DFT results

With DFT (PBEsol), we obtain for NaNO2 in Imm2 a unit cell dimension a of 3.548 angstrom, a b lattice parameter of 5.418 angstrom, a c of 5.520 angstrom, a ρ of 2.159 g/cm3, an average nearest-neighbor distance of 1.566 angstrom and a shortest O–neighbor distance in the first coordination shell of 1.267 angstrom. As measured, it has a = 3.502, b = 5.379, c = 5.521 Å (30 K, diffraction, on the paper's own axes) and a density of 2.17 g/cm³ (orthorhombic, 273 K).
With DFT (PBE), we obtain for SnGe2Se3 in C2/m ((010) biaxial strain, ε = +0.75%) a unit cell dimension a of 21.44 angstrom, a b lattice parameter of 4.079 angstrom, a c of 7.189 angstrom, a ρ of 5.609 g/cm3, an average nearest-neighbor distance of 2.833 angstrom and a shortest Sn–neighbor distance in the first coordination shell of 2.912 angstrom.
Calculations on ordered In1.5Ga0.5O3 in R3 ((0001) biaxial strain, ε = -3%) with DFT (PBEsol) yield a unit cell dimension a of 5.231 angstrom, a c of 14.68 angstrom, a ρ of 7.309 g/cm3, an average nearest-neighbor distance of 2.024 angstrom, a shortest In–neighbor distance in the first coordination shell of 2.085 angstrom and a maximum first-shell bond length around indium of 2.252 angstrom.
With DFT (PBEsol), we obtain for Cs2LiScCl6 in R-3m (+3.6% biaxial strain in the (10-10) plane) a unit cell dimension a of 7.161 angstrom, a c of 36.85 angstrom, a ρ of 3.143 g/cm3, an average nearest-neighbor distance of 2.704 angstrom, a shortest Sc–neighbor distance in the first coordination shell of 2.474 angstrom and a maximum first-shell bond length around scandium of 2.494 angstrom. As measured, unstrained Cs2LiScCl6 (R-3m) has a = 7.296, c = 35.989 Å (diffraction).